Computed values

Crystal	Symmetry	Case	Method	Remark	Result	measured
LaRh intermetallic	No. 63	-	revPBE	-	volume 24.4 Å³ per atom	-
B3NaO5	No. 14	-	rev-vdW-DF2	-	lattice constant a 8.909 Å; lattice constant b 11.130 Å; lattice constant c 12.131 Å; cell angle β 90.00 degrees	-
rock-salt FK	-	on the r2SCAN structure	hybrid DFT (HSE06)	-	calculated band gap 8.26 eV	band gap 11.0 eV (rock-salt, approximate)
Er3Al5O12 (erbium aluminum oxide)	No. 230	-	optB86b-vdW	4f levels left out	calculated band gap 4.77 eV	-
AlI3 (aluminum iodide)	No. 14	-	vdW-DF-cx	-	lattice constant a 9.542 Å; lattice constant b 6.001 Å; lattice constant c 11.837 Å; cell angle β 107.91 degrees	-
BKO2	No. 167	-	r2SCAN+D4	-	lattice constant a 12.737 Å; lattice constant c 7.153 Å	a = 12.77, c = 7.35 Å
Pb3Bi2S6	Cmcm	-	vdW-DF3-opt2	-	lattice constant a 4.095 Å; lattice constant b 13.455 Å; lattice constant c 20.695 Å	a = 4.09, b = 13.58, c = 20.51 Å (diffraction, on the paper's own axes)
Pb2O3 (lead oxide)	No. 14	on the r2SCAN structure	G0W0 from HSE06	-	calculated least direct gap 2.64 eV	-
MnB4 (manganese boride)	No. 14	-	DFT (r2SCAN)	-	bulk modulus 278 GPa	bulk modulus 254 GPa (monoclinic, Peierls-distorted, synchrotron powder X-ray diffraction in diamond anvil cell)
TiBe12 intermetallic	No. 139	-	HSE06+D3	-	magnetic moment 0.00 μB per atom	-
Y2Mo4O15 (yttrium molybdenum oxide)	No. 14	-	RPBE	-	lattice constant a 7.350 Å; lattice constant b 9.761 Å; lattice constant c 10.820 Å; cell angle β 103.87 degrees	a = 6.811, b = 9.583, c = 10.512 Å (monoclinic, single crystal, 293 K, single-crystal X-ray diffraction, on the paper's own axes)
beta-GeS2	P21/c	-	r2SCANh	-	calculated least direct gap 3.44 eV	-
perovskite BaZrS3	Pnma	-	DFT (r2SCAN)	-	lattice constant a 7.136 Å; lattice constant b 10.028 Å; lattice constant c 7.031 Å	a = 7.06, b = 9.981, c = 7.025 Å (on the paper's own axes)
B2 AlCo	No. 221	-	BLYP	-	spin moment of Co 0.00 μB	-
C54 Si2Ti	No. 70	-	MACE-MPA-0 (a learned potential that was trained on PBE), at its own relaxed structure and not DFT's	-	formation energy -0.56 eV per atom	formation enthalpy -160 kJ/mol (mass spectrometry)
Ba2BiInS5 (barium bismuth indium sulfide)	No. 36	-	rev-vdW-DF2	-	lattice constant a 4.179 Å; lattice constant b 18.317 Å; lattice constant c 12.768 Å	a = 4.253, b = 18.252, c = 12.685 Å (293 K, diffraction, on the paper's own axes)